We ran r2SCAN on monoclinic ZnAs$_{2}$(210) and found that its γ$_{surf}$ is 0.51 J m⁻².

We ran r2SCAN on CoMn$_{5}$O$_{4}$ in P4mm, #99 and found that its bulk modulus B is 120 GPa.

When BSe in P6$_{3}$/mmc, #194 is calculated with HSE06+D3, the calculated minimum direct band gap is 3.58 eV, the bandgap calculated with spin–orbit coupling (SOC) is 2.10 eV, the density ρ is 4.83 g/cm3 and the signed distance to the hull of all other phases (positive above) is 26 meV/atom.

When Zr$_{2}$N in P4$_{2}$/mnm, #136 is calculated with PBEsol, the shear modulus G is 83 GPa and the Young's modulus is 218 GPa.

When Si$_{2}$B$_{7}$P$_{7}$ in R3m, #160 is calculated with r2SCAN, the density ρ is 2.87 g/cm3, the signed distance to the hull of all other phases (positive above) is 122 meV/atom and the atomization energy per atom is 5.08 eV/atom.

We ran HSE06 on Au$_{2}$SbAsTe$_{2}$ in P2$_{1}$, #4 and found that its calculated minimum direct band gap is 0.81 eV.

We ran r2SCAN on Na$_{2}$TiF$_{6}$ in R3, #146 and found that its total magnetic moment per atom is 0.00 μB/atom.

We ran r2SCAN on Cu$_{3}$Zn$_{2}$Ga in Pmma, #51 and found that its total magnetic moment per atom is 0.00 μB/atom.

As measured, BaNbO3 (Pm-3m) has a volume of 13.18 Å³/atom (diffraction). When BaNbO$_{3}$ in P6$_{3}$/mmc, #194 is calculated with r2SCAN, the V/N is 14.2 A^3/atom.

When CuNiMn$_{2}$O$_{6}$ in P1, #1 is calculated with r2SCAN+U, the total magnetic moment per atom is 0.30 μB/atom.

When the (021) surface of SbSiSe3 in P21/c is calculated with r2SCAN+rVV10 (remark: may be polar), the γ$_{surf}$ is 0.41 J m⁻².

We ran r2SCAN on FeWN$_{2}$ in P6$_{3}$/mmc, #194 and found that its site magnetic moment (max.) is 3.41 μB, its J$_{s}$ is 1.19 T, its absolute spin polarisation at the Fermi level is 100 % and its lowest energy among non-FM spin configurations, referenced to FM is 18 meV per magnetic atom.

When CuAlGeSiN4 in Pc is calculated with r2SCAN, the heat of formation is -0.77 eV/atom.

We ran r2SCAN on Hf$_{5}$ON$_{4}$(110) in I4/m, #87 and found that its vacuum work function is 3.20 eV.

When Cs2AgSbTe4 in Fddd is calculated with HSE06, the calculated minimum direct band gap is 0.48 eV and the bandgap calculated with spin–orbit coupling (SOC) is 0.32 eV.

We ran DD-r2SCANH with spin-orbit coupling on Ca$_{2}$CrRe$_{2}$O$_{12}$ in P2$_{1}$, #4 and found that its calculated band gap is 5.66 eV.

We ran Ziman's formula (on r2SCAN's electron-phonon coupling, with PBEsol's spin-orbit correction) on AcCdGa3 in I-4m2 (spin-orbit: if heavy) and found that its r2SCAN phonon-limited temperature coefficient of resistivity α at 300 K with any correction for spin-orbit coupling is 0.346 % per K.

We ran G0W0 from r2SCAN, with spin-orbit coupling where it matters, at 300 K on Rb$_{2}$BiNbO$_{6}$ in Fm$\bar{3}$m, #225 and found that its electron DOS effective mass (G0W0) is 0.54 mₑ.

We ran HSE06 on GaAlP2 in P-4m2 (temperature: 300) and found that its HSE06 BTE lattice thermal conductivity κ$_{L}$ in the best-conducting direction at 300 K is 58.35 W/m·K, its average isotopically pure lattice thermal conductivity at 300 K (BTE, HSE06) is 55.44 W/m·K, its relative weight of the four-phonon channel in the scattering of phonons that carry heat, from HSE06-based Boltzmann transport at 300 K is 6.0 %, its phonon mean free path at which the normalized cumulative κ$_{L}$ reaches 0.5 (BTE with HSE06, T = 300 K) is 431.8 nm, its κ$_{lat}$ (a axis, 300 K, HSE06 BTE) is 58.35 W/m·K and its lattice thermal conductivity along the b axis at 300 K from the Boltzmann transport equation with HSE06 is 58.35 W/m·K.

When distorted rutile MoO$_{2}$ is calculated with r2SCAN, the total magnetic moment per atom is 0.00 μB/atom.

When V$_{2}$S$_{5}$ in Fdd2, #43 is calculated with time-dependent LDA, the position of the main maximum of −Im(1/ε) in TD-DFT is 19.2 eV.

When Al2SeO6 in Pnnm is calculated with r2SCAN, the LTC in the direction of easiest heat flow at 300 K from the phonon Boltzmann equation at the r2SCAN level is 30.23 W/m·K.

When V$_{4}$NiB$_{4}$(201) in C2/m, #12 (no spin) is calculated with r2SCAN, the vacuum work function is 4.40 eV.

When Cs$_{2}$Rb$_{2}$Te$_{3}$S$_{3}$(010) in P1, #1 is calculated with r2SCAN+rVV10, the γ$_{surf}$ is 0.28 J m⁻².

When ScNbSn in I4/mmm, #139 is calculated with r2SCAN, the heat of formation is -0.47 eV/atom.

We ran r2SCAN+U on Li$_{3}$MnF$_{6}$ in P1, #1 and found that its calculated minimum direct band gap is 1.91 eV.

When TiIrSbO6 in P42nm (temperature: 300) is calculated with r2SCAN, the LTC in the direction of easiest heat flow at 300 K from the phonon Boltzmann equation at the r2SCAN level is 18.42 W/m·K, the average lattice thermal conductivity κ$_{L}$ at 300 K without isotope scattering (Boltzmann transport equation, r2SCAN) is 18.17 W/m·K, the four-phonon (4ph) share of scattering among the phonons responsible for heat transport at 300 K from the Peierls–Boltzmann equation in r2SCAN is 3.5 %, the thermal-conductivity-weighted median phonon mean free path at 300 K from r2SCAN BTE calculations is 81.0 nm, the κ$_{ph}$,a (300 K, r2SCAN BTE) is 18.42 W/m·K and the κ$_{L}$ along b at 300 K (r2SCAN, phonon BTE) is 18.42 W/m·K.

We ran HSEsol on MgZn$_{2}$As$_{2}$ in P4$_{2}$/nmc, #137 (no spin) and found that its V/N is 20.9 A^3/atom.

When Mg2GeSe4 (orthorhombic, Pnma) is measured, the band gap is 2.02 eV (single crystal). When Mg$_{2}$GeSe$_{4}$ in I$\bar{4}$2m, #121 is calculated with r2SCAN+rVV10, the calculated minimum direct band gap is 2.67 eV.

In experiments on Bi (A7, R-3m), the density is 9.8 g/cm³ (293 K). In experiments on Bi (R-3m), the cohesive energy is 207.1 kJ/mol, or 2.146 eV per atom (sublimation enthalpy at 298 K). We ran r2SCAN+rVV10 on Bi in Im$\bar{3}$m, #229 and found that its density ρ is 11.32 g/cm3, its signed distance to the hull of all other phases (positive above) is 189 meV/atom, its atomization energy per atom is 2.34 eV/atom and its D(E$_{F}$) is 0.62 per eV per atom.

When Li$_{8}$Al$_{16}$Nb$_{5}$V$_{3}$N$_{32}$(10$\bar{1}$) in P1, #1 is calculated with r2SCAN, the γ$_{surf}$ is 1.77 J m⁻².

We ran Boltzmann equation in r2SCAN+rVV10 on Tl$_{2}$In$_{10}$Sn$_{3}$Te$_{19}$ in C2, #5 (temperature: 300) and found that its directionally averaged lattice thermal conductivity κ$_{L}$ at 300 K from the r2SCAN phonon BTE is 0.26 W/m·K, its κ$_{lat}$ along the lowest-conductivity axis (T = 300 K, BTE, r²SCAN) is 0.24 W/m·K, its κ$_{L}$,max/κ$_{L}$,min at 300 K (r2SCAN, BTE) is 1.24, its mean phonon Γ/ω (r2SCAN+vdW, 300 K) is 3.5 % and its relative coherence contribution to the lattice thermal conductivity at 300 K (dispersion-corrected r2SCAN) is 39 %.